* Sr2CdZnO2Se2 (space group P3m1): LAK V/N 23 Å³ per atom
* Au2NiSn (space group R3m): SevenNet-0 (machine-learned potential) V/N 19 Å³ per atom
* Ag2 Al1 (space group #65), ε_[010] = -0.5%, uniaxial: SevenNet-l3i5 (machine-learned potential) V/N 17 Å³ per atom
* Hf2 In4 O12 Si1 (space group #1): r2SCAN V/N 12 Å³ per atom
* Br4 Mn1 Rb2 (space group #139): PBEsol (remark: not the ground state) V/N 33 Å³ per atom
* Ti2GaC MAX phase (space group P63/mmc), -2.4% uniaxial strain along [0001]: r2SCAN V/N 13 Å³ per atom
* C₁₄H₆Br₂O₂ (space group #2), at a pressure of 6 GPa: r2SCAN+D3(BJ) V/N 9 Å³ per atom [expt.: C14H6Br2O2 (P-1) at ambient pressure: volume 11.91 Å³/atom (100 K, diffraction)]
* Ca3Ga3Si2SbO14 (space group P321): MACE-MPA-0+D3(BJ) (machine-learned potential) V/N 12 Å³ per atom
* cubic double perovskite Ba₂UZnO₆: MACE-MPA-0+D3(BJ) (machine-learned potential) V/N 15 Å³ per atom
* CH₄P₂Se (space group #18), at a pressure of 0.5 GPa: BEEF-vdW V/N 18 Å³ per atom
* thiourea phase V (CH₄N₂S), ε_[001] = +1.2%, uniaxial: PET-MAD-S 1.6+D3(BJ) (machine-learned potential) V/N 11 Å³ per atom [expt.: unstrained CH4N2S (Pnma): volume 11.27 Å³/atom (diffraction)]
* F1 I1 N2 Sr4 (space group #166): PET-MAD-S 1.6 (machine-learned potential) V/N 23 Å³ per atom
* NiGa4 (space group P3121): r2SCAN V/N 16 Å³ per atom
* Ba1 O3 Ta1 (space group #221): r2SCAN V/N 14 Å³ per atom
* MgHfN2 (space group P3m1), -1% biaxial strain in the (11-20) plane: PET-MAD-S 1.6 (machine-learned potential) V/N 12 Å³ per atom
* Nb3B4 (space group Immm): HSE12s V/N 10 Å³ per atom [expt.: volume 10.97 Å³/atom (diffraction)]
* HfCo2P2 (space group P-3m1): rMS-RPBEl V/N 14 Å³ per atom
* C10H16N2O2 (space group P-1), at 1 GPa: SevenNet-0+D3(BJ) (machine-learned potential) (remark: doubtful: it relaxed to a cell whose proportions differ from the given one's by over 8%) V/N 7 Å³ per atom [expt.: C10H16N2O2 (P-1) at ambient pressure: volume 8.25 Å³/atom (150 K, diffraction)]
* C₁₀H₄N₂S₂ (space group #14), biaxial ε∥ = +1%, (010) plane: PET-OMat-S+D3(BJ) (machine-learned potential) V/N 12 Å³ per atom [expt.: unstrained C10H4N2S2 (P21/c): volume 12.86 Å³/atom (293 K, diffraction)]
* Ge2C3 (space group R3m), at 2 GPa: r2SCAN V/N 11 Å³ per atom
* Pb1 Pd2 Sn3 (space group #224): PET-OMat-S (machine-learned potential) V/N 24 Å³ per atom
* As1 Co1 Ni1 (space group #62): MACE-MPA-0 (machine-learned potential) V/N 12 Å³ per atom
* zincite (zinc(II) oxide), biaxial ε∥ = +2.4%, (10-10) plane: HSE06 V/N 12 Å³ per atom [expt.: unstrained ZnO (P63mc): volume 11.90 Å³/atom (293 K, diffraction)]
* AlB2-type CrB2 (space group P6/mmm), +1.5% biaxial strain in the (0001) plane: BEEF-vdW (remark: doubtful) V/N 8 Å³ per atom [expt.: unstrained CrB2 (P6/mmm): volume 7.82 Å³/atom (diffraction)]